Calculated properties

According to HISS, Ba₂MnO₆Te in I4/mmm, #139 (remark: not the ground state) has a max. atomic spin moment m_s of 4.455 μ_B. In the lab, Ba2MnO6Te (Fm-3m) shows an ordered moment of 4.34 μB (for Mn, 2.1 K, neutron powder diffraction). According to TASK, As₄Ba₃Cu₂Mg₂ in P3̄m1, #164 (+2% uniaxial strain along [11-20], other dimensions held) has a calculated bandgap energy of 0.90 eV.